Calculated properties

YRh2Al2 (I4/mmm) was studied in MACE-MPA-0 (machine-learned potential), where its G_Hill equals 24.68 GPa, its E_VRH equals 68.99 GPa, its stiffness matrix element C11 equals 147.7 GPa, its stiffness matrix element C12 equals 81.78 GPa, its stiffness matrix element C13 equals 105.7 GPa and its stiffness matrix element C33 equals 133.5 GPa.
Within PBEsol, Ni3Ru5 (Cmmm) is found to have a mean atomic volume of 12.3 Å3/atom.
Within r2SCAN, Ca3AsClBr2 (P4/mmm) is found to have a calculated minimum vertical band gap of 2.029 eV.
CuSi (Immm) was studied in PBEsol, where its mean atomic volume equals 13.7 Å3/atom.
Within r2SCAN, W5Co (Cmmm) is found to have a calculated density of 17.77 g cm⁻³, a mean nearest-neighbour distance of 2.680 Å, an a-axis length of 4.389 Å, a b of 13.15 Å, a lattice parameter c of 3.167 Å and a mean distance between the tungsten site and the 14 closest atoms of 2.887 Å.
NiCuAl (Imma) (at 1.5 GPa) was studied in r2SCAN-L, where its density of states N(E) averaged over approximately E_F ± 0.2 eV equals 0.506 states/eV per atom.
MnScSi (P4/nmm) was studied in SevenNet-l3i5 (machine-learned potential), where its enthalpy of formation equals -0.63 eV atom⁻¹.
Within PBEsol, AlAu2 (Immm) (lattice parameters set to Cd2Al values) is found to have a density of states N(E) averaged over approximately E_F ± 0.2 eV of 0.381 states/eV per atom and a Fermi-surface average of v_F of 9.794 10⁵ m/s.
Within r2SCAN, Cs2NaZnF6 (Fm-3m) (-1% biaxial strain in the (111) plane) is found to have an a-axis length of 8.664 Å, a calculated density of 4.783 g cm⁻³, a mean nearest-neighbour distance of 2.222 Å, a shortest F–neighbor distance in the first coordination shell of 1.964 Å, a d_max from F to its first coordination shell of 1.964 Å and an out-of-plane strain normal to (111) of 0.732 %.
ScY4LaO9 (Cm) was studied in BEEF-vdW, where its calculated band-gap energy equals 3.87 eV.
AgSrAs (P-6m2) was studied in TM, where its mean atomic volume equals 24.7 Å3/atom. Experiment gives AgSrAs (P63/mmc) a volume of 24.55 Å³/atom (diffraction).
Ni3CoSi4 (Pmc2_1) was studied in WC, where its density of states N(E) averaged over approximately E_F ± 0.4 eV equals 0.286 states/eV per atom.
Within r2SCAN, Pt2Ni3Pb4 (P3m1) (at 9 GPa) is found to have a density of states N(E) averaged over approximately E_F ± 0.2 eV of 0.454 states/eV per atom.
Within MACE-MPA-0 (machine-learned potential), Mn2B (I4/mcm) ((001)-plane biaxial strain: +3%, cell clamped out of plane) is found to have a strain energy E_s of 23.71 meV atom⁻¹ and an avg. in-plane stress (+ = tension) of 13.56 GPa.
rocksaline MoMgN2 (+1.5% [11-20]/[0001] shear strain) was studied in PBEsol, where its energy at which optical absorption first reaches 10 per micrometre equals 2.135 eV, its reflectance at 589 nm equals 39.81 %, its 589 nm refractive index equals 4.379, its extinction coefficient k at 589 nm equals 0.409, its 193 nm refractive index equals 2.487 and its extinction coefficient k at 193 nm equals 2.063.
Within PBEsol, Mg6Pb2Se4Te3S (Fmm2) is found to have an enthalpy of formation of -0.83 eV atom⁻¹.